Calculated properties

cubic TiCaO3 (Pm-3m) / r2SCAN meta-GGA / volume: 12 Å³/atom; vs measured: TiCaO3 (Pnma): volume 11.18 Å³/atom (298 K, diffraction)
Ga3AsP2O12 (C2), +0.8% (100) biaxial strain / r2SCAN meta-GGA (remark: without LO-TO splitting) / highest zone-center phonon frequency: 1184 cm-1